At the WC level, Hf4CN3 in Pm-3m, cubic shows an electronic DOS in a window of about ±0.4 eV centered on the Fermi energy of 0.264 states/eV per atom.
At the hybrid DFT (HSE06) level, the (010) surface of Ge2STe in Cm (8.0 Å film) shows a theoretical E_g^dir of 1.302 eV.
At the DFT-PBEsol level, a thin film exposing the (0001) face of zinc (thickness ≈ 7 Å, Ag substituted for the outermost Zn) shows an electron work function of 4.9 eV.
At the DFT-PBE level, the (100) surface of Ni2GeSi in Pmn21 (5.1 Å film) shows a γ_surf of 1.5 J m⁻².
At the DFT-PBEsol level, scandium indium nitride (Sc3In2N5) in C2/m, monoclinic shows a bulk modulus B of 202 GPa.
At the HSE06@PBE level, the (10-10) surface of wurtzite GaN in P63mc (8.3 Å film) shows an electron affinity (EA) of 3.7 eV. In experiments on it, the electron affinity is 4.06 eV ((10-10) face, scanning tunnelling spectroscopy in vacuum).
At the DFT-PBEsol level, the (010) face of monoclinic calcium acetylide-II (slab thickness = 6.1 Å) shows a valence band maximum below the vacuum level of 4.9 eV.
At the vdW-DF-cx level, a sheet of VSe2 in P-3m1 (2 layers) (remark: not the ground state; doubtful) shows an electron work function of 5.1 eV. Measurements on VSe2 (P-3m1) find a work function of 5 eV (film, 1 layer, 300 K, synchrotron photoemission).